DFT results

When EuYSi4N7 in P63mc is calculated with PBE+U, the lattice parameter a is 6.050 Å and the c-axis lattice parameter is 9.877 Å. Measurements on it find a = 6.012, c = 9.787 Å (powder X-ray diffraction).